Computed values

DFT (PBEsol) gives Ag_Mg in MgZn2O3 in P31m, no. 157 (1-in-6 replacement) a net spin moment of the cell of 0.999 μB and a largest spin moment on one atom of 0.280 μB.
DFT (PBE) gives Sn2Si2GeC3 in Fmm2, no. 42 a calculated band gap of 0.0 eV.
DFT (PBE) gives magnesium metagermanate in C2/m, no. 12 a mean distance from Ge to its 6 nearest neighbours of 1.961 Å.
DFT (PBEsol) predicts that the (010) surface of In4AlSb5 in Cm (4.6 Å film) has a calculated band gap of 1.1 eV.
DFT (PBEsol) gives the (001) surface of SiGe in C2/c (11.1 Å film, hydrogen-capped) an electron affinity of 3.7 eV.
DFT (PBEsol) predicts that neutral V_O (next to 2 W) in tetragonal tungstic oxide in P4/nmm, no. 129 (32 atoms per supercell) has a mean outward shift of the defect site's first shell of neighbours of 0.159 Å and a largest shift of a host atom of 0.170 Å.
DFT (PBE) predicts that the (100) surface plane of RuCuAl4 in I422, no. 97 (d_slab = 8.9 Å) has a density of states within about 0.2 eV of the Fermi level of 0.563 states/eV per atom.
vdW-DF2 gives a (0001) thin film of niobium disilicide (around 13 angstroms thick, outermost niobium swapped out for tantalum) a work function of 4.2 eV.
DFT (PBE) gives neutral N_i in beta-silicon nitride (28 atoms per supercell) a net spin moment of the cell of 1 μB and a largest spin moment on one atom of 0.291 μB.
When undoped MgSiAs2 (I-42d) is measured, the optical gap is 1.83 eV (at an unstated temperature). HSEsol gives a neutral Mg-on-Si antisite in chalcopyrite MgSiAs2 in I-42d (32-atom cell) (remark: doubtful: the moment doesn't fit the electron count, so bands are partly filled on this k-mesh) a calculated widest gap near the Fermi level of 1.498 eV, a calculated gap between filled and empty levels of 0.000 eV, a net spin moment of the cell of 1.698 μB and a largest spin moment on one atom of 0.145 μB.
revPBE predicts that TiGeSi2C2Sn2 in P3m1, no. 156 (remark: doubtful: it includes the strain energy of another functional's geometry) has an energy of mixing from GeSiCSn and TiSiCSn in the P3m1 structure of 29.26 meV/atom.
DFT (PBEsol) gives zinc metastannate in C2/m, no. 12 (remark: doubtful) a hole mass (harmonic mean over directions) of 2.829 m_e.
DFT (PBEsol) gives Cu_Co in CoNi3Al4 in R-3m, no. 166 (1-in-4 replacement) a lattice constant a of 4.046 Å, a lattice constant c of 19.82 Å, a mean distance from the doped site to its 8 nearest neighbours of 2.510 Å and a change in volume per atom of 0.783 %.
RPBE gives a two-dimensional (2D) nanosheet of InFe3O4Cl4 (remark: not the ground state; doubtful) a density of states within about 0.4 eV of the Fermi level of 0.390 states/eV per atom and a spin polarisation near the Fermi level of -51.04 %.
When SnTe (cubic, Fm-3m) is measured, the electron affinity is 4.5 eV (298 K). r2SCAN meta-GGA predicts that the (001) surface plane of rock-salt tin monotelluride (d_slab = 6.3 Å) has an electron affinity of 3.2 eV.
DFT-LDA predicts that a two-dimensional (2D) nanosheet of Mo2S3Se in C2/m, no. 12 (layer count 2) has a calculated smallest direct gap of 1.523 eV.
DFT (PBEsol) gives the (11-20) surface of Ga3Al2P5 in R3m (3.9 Å film) an electron affinity of 3.8 eV.
DFT (PBEsol) predicts that CoZnTe2 in R3m, no. 160 has a lattice constant a of 4.133 Å, a lattice constant c of 20.26 Å, a density of 6.309 g/cm³, a mean distance to the nearest neighbour of 2.502 Å and a shortest distance between two atoms of 2.473 Å.
DFT (PBE) gives F_O in rutile-type ruthenium oxide (1-in-16 replacement) (remark: doubtful: the average over energy may be far from the value at the Fermi level itself, and can even change the other way) a density of states within about 0.4 eV of the Fermi level of 0.622 states/eV per atom.
PET-OMat-S (machine-learned potential) predicts that the (110) surface plane of rock-salt zinc(II) oxide (d_slab = 9.2 Å) has a surface energy of 1.4 J/m².
EAM (force field) gives the (010) surface plane of TiMo in Cmme, no. 67 (d_slab = 6.8 Å) a surface energy of 1.7 J/m².
HSE06@PBE gives In2GaAlN4 in P3m1, no. 156 a calculated smallest direct gap of 1.535 eV.
DFT (PBE) predicts that hexagonal Laves phase Be2V (remark: doubtful: it includes the strain energy of another functional's geometry) has a formation energy of -0.3 eV per atom.
optB88-vdW predicts that LaYAl2O6 in R32, no. 155 has a calculated widest gap near the Fermi level of 4.575 eV and a calculated gap between filled and empty levels of 4.575 eV.